First-principles data

monoclinic O7SiSnY2 (#8), lattice parameters set to Y2GeSiO7 values by PBE => computed Eg 3.7 eV
hexagonal Sb2Y (#191) by vdW-DF2 => mean atomic volume 31 Å³/atom
orthorhombic ordered Ba0.5Sr0.5TiO3 (#25) by HSEsol => computed Eg 3.2 eV [lab value: Ba0.5Sr0.5TiO3 (alloy, Pm-3m): optical gap = 3.96 eV (film)]
monoclinic Al3O6Y (#12), biaxially strained by -2.4% in the (001) plane by r²SCAN => average in-plane normal stress (+ tensile, − compressive) -9.149 GPa
cubic CsInMoS4 (#216) by SCAN (remark: doubtful: it includes the strain energy of another functional's geometry) => enthalpy of formation -0.5 eV/atom
orthorhombic CMnO2Sr (#47), [100] axis strained uniaxially by +1% by PET-OMat-S (machine-learned potential) => mean atomic volume 13 Å³/atom
monoclinic ordered CuIn0.75Al0.25O2 (#12), +1.5% biaxial strain in (001), no Poisson relaxation by PBEsol => computed minimum direct energy gap 0.560 eV
tetragonal BiBrO by r²SCAN+D4 => reciprocal of the direction-averaged inverse hole effective mass 0.994 m0
monoclinic ordered AlP0.25As0.5Sb0.25 (#6) by MACE-MPA-0 (machine-learned potential) (remark: without LO-TO splitting) => ω_max(Γ) 382 1/cm
4H-CSi by r²SCAN => enthalpy of formation -0.4 eV/atom [lab value: formation enthalpy = -66.6 kJ/mol (4H)]
hcp Zn (#194) by vdW-DF => mean atomic volume 15 Å³/atom [lab value: volume = 15.21 Å³/atom (diffraction)]
monoclinic Co2Cs3F9Ni (#8) by PBE+U => lattice parameter a 10.88 Å, length of lattice vector b 6.276 Å, lattice constant c 8.399 Å, lattice angle β of the conventional cell 115.5 °
orthorhombic ordered Ge0.5Si0.5O2 (#65), +1.6% axial strain along [100] at fixed cross-section by GLLB-SC => electron band mass 0.38 m0
CaAl2HfO6 (R32) by PBE => reciprocal of the direction-averaged inverse hole effective mass 0.939 m0
rhombohedral TiZn (#166) by r²SCAN (remark: doubtful: it includes the strain energy of another functional's geometry) => enthalpy of formation 0.0 eV/atom
YTaO4 (Cmmm) by PBEsol => reciprocal of the direction-averaged inverse hole effective mass 2.309 m0
L12 Pd3Pt (Pm-3m) by SevenNet-l3i5 (machine-learned potential) => mean atomic volume 15 Å³/atom
rhombohedral CrMnO6Ti2 (#146) by vdW-DF2 => mean density of states in a window of roughly ±0.2 eV centred on EF 0.343 states/eV per atom, electron spin polarization in an energy window around EF -99.33 %, maximum local spin moment 4.153 Bohr magnetons
monoclinic GeNiPt3Si3 (#6), at 5 gigapascals by PBEsol => lattice parameter a 5.445 Å, length of lattice vector b 3.538 Å, lattice constant c 5.855 Å, D_calc 11.79 g cm⁻³, nearest-neighbor distance averaged over all atoms 2.367 Å, smallest first-neighbour distance of nickel 2.343 Å
cubic AsIn (#216), biaxially strained by -2% in the (001) plane by PET-OMat-S (machine-learned potential) => lowest Γ-point phonon frequency excluding acoustic modes (imaginary reported as negative) 202.9 1/cm
WMoS4 (P-6m2) by rev-vdW-DF2 => mean atomic volume 18 Å³/atom
MgSnO3 (R32), at 5 GPa by HSE06@PBE => computed Eg 4.3 eV [lab value: MgSnO3 (phase not stated): optical gap = 3.38 eV (film, direct allowed, spray-deposited from 1:1 Mg:Sn solution, annealed at 500 C, Tauc plot)]
monoclinic H2InKSe2 (#6) by PBE (remark: doubtful: it includes the strain energy of another functional's geometry) => enthalpy of formation -0.4 eV/atom
orthorhombic GaIn2N3 (#44) by HSEsol => computed Eg 1.0 eV